At the DFT-r2SCAN level, Ru₃As₇P₅ (P1, No. 1) (+3% [010] uniaxial strain, lateral dimensions fixed) shows a minimum optical phonon frequency ω_min at the Γ point (imaginary modes negative) of 123.2 1/cm.

At the DFT-HSE06 level, tetragonal PtO shows a calculated bandgap energy of 0.97 eV. In experiments on PtO (phase not stated), the band gap is 1.3 eV (anodic passive film on the metal).

At the DFT-r2SCAN level, V3WSi2C2 (P3m1) (on the lattice of V3WAl2C2) shows an electron-phonon resistivity at 300 K of 72.7 μΩ·cm.

At the DFT-HSE06 level, ordered Hg₀.₄Zn₀.₆S₀.₂Se₀.₈ (R3m, No. 160) shows a calculated E_g^dir of 0.949 eV.

At the DFT-r2SCAN level, NbTiCN (P6̄m2, No. 187) shows a near-Fermi-level density of states (DOS, window half-width ≈ 0.2 eV) of 0.440 states/eV per atom.

At the DFT-r2SCAN level, TaIrAuNi (I-4m2) (remark: without LO-TO splitting) shows a highest-frequency Γ mode without LO–TO splitting of 193 1/cm.

At the DD-PBE0 level, MgZn₂Se₃ (Pmn2₁, No. 31) shows a calculated bandgap energy of 2.80 eV.

According to r²SCAN0+SOC, NaZrAsO5 (C2/c) has a calculated bandgap energy of 6.33 eV.

According to rMS-RPBEl, AsSeBr (P6₃mc, No. 186) has a calculated E_g^dir of 1.325 eV.

At the HISS level, SnPb₄Se₄Te (R3m, No. 160) shows a calculated bandgap energy of 0.69 eV. Experiment gives SnPb4Se4Te (alloy, Fm-3m) a band gap of 0.14 eV (300 K, handbook value).

At the SCAN+rVV10 level, SbS₂ (C2/m, No. 12) ((001) in-plane biaxial strain of +0.5%) shows an elastic strain energy of 0.274 meV/atom and a mean in-plane stress (negative in compression) of 0.461 GPa.

According to DFT-r2SCAN, Y₂Ru₃Ni (R3̄m, No. 166) has an e-ph resistivity at 300 K (I ∥ ab) of 27.19 μΩ·cm, a phonon resistivity ρ_ph parallel to c at T = 300 K of 147.4 μΩ·cm, an electron-phonon interaction constant lambda of 0.509 and an electron mean free path at 300 K of 6.810 nm.

At the DFT-r2SCAN level, In₃GaNSb₃ (R3m, No. 160) shows a formation energy of 0.06 eV per atom.

According to DFT-r2SCAN, ZnSe (P4₂/mnm, No. 136) has a formation energy of -0.79 eV per atom. When ZnSe (F-43m) is measured, the formation enthalpy is -163 kJ/mol (298 K).

According to DFT-r2SCAN, ordered Y₃Al₀.₅Ga₀.₅Se₂ (C2/m, No. 12) ((001) in-plane biaxial strain of +1%) has a near-Fermi-level density of states (DOS, window half-width ≈ 0.4 eV) of 0.243 states/eV per atom, an elastic strain energy of 1.803 meV/atom and a mean in-plane stress (negative in compression) of 1.122 GPa.

According to DFT-PBEsol, ordered Cd₀.₅Zn₀.₅In₂O₄ (R3m, No. 160) ((0001) in-plane biaxial strain of +1.6%) has a calculated bandgap energy of 0.33 eV.

According to PET-OMat-S (machine-learned potential), Ni₅Cd (P4/mmm, No. 123) has a minimum optical phonon frequency ω_min at the Γ point (imaginary modes negative) of 90.80 1/cm.

According to r²SCAN+rVV10, TaNi₂B₂ (I4/mmm, No. 139) (at the lattice parameters of HfNi₂B₂) has a calculated bandgap energy of 0.00 eV.

At the DFT-PBEsol level, LaRu2RhB2 (Cmmm) shows a volume per atom of 13.3 Å^3/atom.

According to DFT-PBEsol, Sc₄AsN₃ (Pm3̄m, No. 221) has a Debye temperature from elastic constants of 692.9 K.

According to PET-MAD-S 1.6 (machine-learned potential), In₂GaN₃ (P3̄m1, No. 164) (at a pressure of 10 GPa) has a volume per atom of 11.0 Å^3/atom.

At the DFT-r2SCAN level, FeCo₂In₄ (I4/mmm, No. 139) (remark: doubtful) shows a formation energy of 0.21 eV per atom.

At the SevenNet-l3i5 (machine-learned potential) level, Rh₂CuAl (P4/mmm, No. 123) shows a minimum optical phonon frequency ω_min at the Γ point (imaginary modes negative) of 113.1 1/cm.

According to vdW-DF, ordered Sr₀.₅Ca₁.₅Mg₃Ga (R3m, No. 160) has a volume per atom of 27.6 Å^3/atom.